DFT results

We ran BEEF-vdW on Cu5AgO2 [Cm] and found that its mean atomic volume is 12.8 A^3/atom.
We ran PET-OMAD-S+D3(BJ) (machine-learned potential) on delafossite CuScO2 [R-3m] and found that its mean atomic volume is 12.3 A^3/atom. As measured, it has a volume of 12.75 Å³/atom (diffraction).
We ran MACE-MPA-0 (machine-learned potential) on orthorhombic strontium cobalt oxide (SrCo2O3) [Cmmm] and found that its mean atomic volume is 14.3 A^3/atom.
We ran CHGNet 0.3.0 (machine-learned potential) on tetragonal palladium cobalt germanide (PdCo2Ge2) [P4/mbm] and found that its mean atomic volume is 13.1 A^3/atom.
When orthorhombic Ag-Cu compound Ag5Cu4 [Fmm2] is calculated with GGA-PBEsol, the mean atomic volume is 14.4 A^3/atom.
We ran r²SCAN on Fr2PdBr6 [Fm-3m] and found that its mean atomic volume is 36.3 A^3/atom.
We ran PET-OMat-S+D3(BJ) (machine-learned potential) on orthorhombic In2Ga2P3As [Cmm2] and found that its mean atomic volume is 23.5 A^3/atom.
We ran GGA-PBEsol on hexagonal yttrium palladium silicide (YPd2Si) [P6_3/mmc] and found that its mean atomic volume is 17.6 A^3/atom.
When monoclinic Sc4AsTe4 [C2/m] is calculated with r²SCAN, the mean atomic volume is 26.6 A^3/atom.
We ran SevenNet-l3i5 (machine-learned potential) on tetragonal iron cobalt antimonide (Fe4CoSb4) [I4/m] and found that its mean atomic volume is 17.9 A^3/atom.
When tetragonal rubidium chloride (RbCl2) [I4/mmm] is calculated with SevenNet-l3i5+D3(BJ) (machine-learned potential), the mean atomic volume is 34.0 A^3/atom.
When tetragonal W-Co-Pt compound WCo2Pt [P4/mmm] is calculated with MACE-MPA-0 (machine-learned potential), the mean atomic volume is 13.1 A^3/atom.
When Nb3WC4 [Fmm2] is calculated with PET-OMat-S (machine-learned potential), the mean atomic volume is 11.4 A^3/atom.
When hexagonal barium palladium germanide (BaPd2Ge) [P6_3/mmc] is calculated with PET-OMat-S (machine-learned potential), the mean atomic volume is 24.2 A^3/atom.
We ran GGA-PBEsol on monoclinic W-Co-Pt compound W2Co3Pt4 [C2/m] and found that its mean atomic volume is 13.5 A^3/atom.
When monoclinic Ta4C2Se3S [Pm] is calculated with r²SCAN+D3(BJ), the mean atomic volume is 16.9 A^3/atom.